Calculated properties

crystal & symmetry & case & method & result & experiment \\
\hline
ReTeSe & F-43m & - & r2SCAN+rVV10 & volume 22 Å³/atom & - \\
NiCoY & Imma & - & DFT-r2SCAN & density 7.46 g/cm³; energy above competing phases 60 meV/atom; cohesive energy 4.71 eV/atom; states at Fermi level 0.71 per eV per atom & - \\
LaCI & C2/m & - & vdW-DF-cx & formation energy -0.9 eV/atom & - \\
−1% strained surface of NC–Si–NH–Si–CH$_{3}$ dimers & - & - & VASP (PBE, half hole) & Si 2p shift of the right atom 0.68 eV & - \\
Cu$_{7}$Sc$_{2}$Sr & R$\bar{3}$m & - & DFT-r2SCAN & formation energy -0.1 eV/atom & - \\
TiLaLiO$_{4}$ & P4/nmm & - & r2SCAN+rVV10 & volume 12 Å³/atom & volume = 12.28 Å³/atom (diffraction) \\
Li$_{4}$Na(0 0 1) surface & I4/mmm & - & RPBE & adsorption energy of H by RPBE -0.36 eV & - \\
ZnO & P42/mnm & - & r2SCAN, with faces that a learned potential relaxed and DFT didn't & formation energy of a 5 nm particle, from slabs that a learned potential relaxed and DFT didn't -1.488 eV per atom & - \\
Ag$_{2}$IBr & Fd$\bar{3}$m & - & r2SCAN+rVV10 & calculated band gap 1.2 eV & - \\
BaAlSiH & P3m1 & face: (0 0 1) & DFT-r2SCAN & mean surface energy of the equilibrium shape 0.90 J/m²; flatness of the equilibrium shape 1 & - \\
CsPd3Tl2 & P-3m1 & - & r2SCAN+rVV10 & volume 26 Å³/atom & - \\
RhAsO$_{4}$ & I4$_{1}$md & - & r2SCAN+rVV10 & density 6.75 g/cm³; energy above competing phases -15 meV/atom; cohesive energy 4.56 eV/atom & - \\
OsSc$_{2}$(0 0 1) surface & I4/mmm & - & DFT-PBE & work function 3.3 eV & - \\
(dimethylamino)trimethylsilane (DMATMS) at 200 °C & - & - & B3LYP-D3(BJ) energies with OrbMol vibrations in transition-state theory and a hole-coating simulation & log10 of the slower surface's coated share -8.81 & - \\
+1%-strained H$_{3}$CO–Si–Si(O)–H dimer configuration & - & - & DFT-PBE & strain and crowding energy 1.15 eV per dimer; ionisation energy 4.55 eV & - \\
NaLuO2 & P63mc & - & DFT-r2SCAN & formation energy -3.0 eV/atom & - \\